Simulation summary

Q: What does SevenNet-l3i5 (machine-learned potential) give for m-Nb12O29 (under biaxial strain of +1.6% in the (100) plane)?
A: The cell volume per atom is 14.9 Å3/atom.
In experiments on unstrained Nb12O29 (C2/m), the volume is 13.96 Å³/atom (diffraction).

Task: estimate the rev-vdW-DF2 result for Ca2Sr2NaB3N6 [Fmmm].
Answer: cell volume per atom 14.4 Å3/atom

Q: What does LDA give for Hg2Cd3S5 [Imm2]?
A: The cell volume per atom is 24.4 Å3/atom.

Q: What does PBEsol give for LuGaO3 [P63/mmc]?
A: The cell volume per atom is 11.9 Å3/atom.

Task: estimate the PET-OMAD-S (machine-learned potential) result for AlGaBSb3 [Cm].
Answer: cell volume per atom 24.7 Å3/atom

Task: estimate the PET-OMAD-S (machine-learned potential) result for WHfSi2C4 [P3m1] (P3m1 ordering, 30% unlike pairs).
Answer: cell volume per atom 12.3 Å3/atom

Q: What does optB88-vdW give for ZrAl2BaO6 [P4/mmm] (at a pressure of 10 GPa)?
A: The cell volume per atom is 10.1 Å3/atom.

Task: estimate the r²SCAN result for AlIn2N2P [P3m1].
Answer: cell volume per atom 16.8 Å3/atom

Task: estimate the r²SCAN result for YInOS2 [P4/nmm].
Answer: cell volume per atom 19.3 Å3/atom

Q: What does PBEsol give for Rh3MnCa2 [R-3m]?
A: The cell volume per atom is 17.2 Å3/atom.

Q: What does PET-OMat-S (machine-learned potential) give for AuZn5 [P21/m] (-0.75% biaxial strain in the (010) plane)?
A: The cell volume per atom is 15.6 Å3/atom.

Task: estimate the PET-OMat-S (machine-learned potential) result for Sr2CoNbO6 [Fm-3m].
Answer: cell volume per atom 12.2 Å3/atom

Q: What does rev-vdW-DF2 give for BaClI [C2/m]?
A: The cell volume per atom is 41.3 Å3/atom.

Task: estimate the r²SCAN+D3(BJ) result for C12H6Se6 [C2/c].
Answer: cell volume per atom 15.1 Å3/atom
When it is measured, the volume is 16.01 Å³/atom (295 K, diffraction).

Task: estimate the PET-OMat-S (machine-learned potential) result for SrSnCuSe3 [P21/m].
Answer: cell volume per atom 26.1 Å3/atom

Task: estimate the r²SCAN result for CrZn [P4/mmm] (remark: not the ground state; doubtful).
Answer: cell volume per atom 12.3 Å3/atom

Task: estimate the SevenNet-l3i5 (machine-learned potential) result for CsBrF6 [R-3m].
Answer: cell volume per atom 20.1 Å3/atom
Measurements on CsBrF6 (R-3) find a volume of 17.48 Å³/atom (diffraction).

Q: What does HSE06 give for SnCd3Pb2S6 [P3m1]?
A: The cell volume per atom is 23.0 Å3/atom.

Task: estimate the PBEsol result for Zn2BeMgSe4 [Fmm2].
Answer: cell volume per atom 21.7 Å3/atom

Q: What does HSE06 give for In2LaNaI6 [R3] (uniaxial [0001] strain of -1.5%)?
A: The cell volume per atom is 46.1 Å3/atom.

Task: estimate the PET-OMAD-S (machine-learned potential) result for NbZrInAl [P4mm].
Answer: cell volume per atom 18.8 Å3/atom

Q: What does SevenNet-0 (machine-learned potential) give for V6AlGa [Amm2]?
A: The cell volume per atom is 14.0 Å3/atom.

Task: estimate the PBEsol result for GaPtTiLi [P42/mmc].
Answer: cell volume per atom 14.2 Å3/atom

Task: estimate the r²SCAN result for TaCdNO2 [P4mm].
Answer: cell volume per atom 13.2 Å3/atom

Task: estimate the r²SCAN result for NbW2Ge2Si4 [Fmm2] (-2.25% uniaxial strain along [010]).
Answer: cell volume per atom 14.1 Å3/atom

Q: What does EAM (force field) give for Mo2Ag3Co3 [Amm2] (+3% uniaxial strain along [010])?
A: The cell volume per atom is 15.1 Å3/atom.

Task: estimate the r²SCAN result for Lu8O8H7F [R3m] (at 15 GPa).
Answer: cell volume per atom 10.7 Å3/atom

Task: estimate the HSE06 result for NiCoHfSc [F-43m].
Answer: cell volume per atom 15.4 Å3/atom

Task: estimate the MACE-MPA-0 (machine-learned potential) result for InRhFeHf [P-42m].
Answer: cell volume per atom 16.2 Å3/atom

Task: estimate the SevenNet-0 (machine-learned potential) result for Al7NP3As3 [R3m].
Answer: cell volume per atom 20.2 Å3/atom

Task: estimate the r²SCAN result for Ag4TeS5 [I4/m] (at a pressure of 7.5 GPa).
Answer: cell volume per atom 17.9 Å3/atom

Q: What does r²SCAN give for AgFr4Br3 [Cmmm]?
A: The cell volume per atom is 53.1 Å3/atom.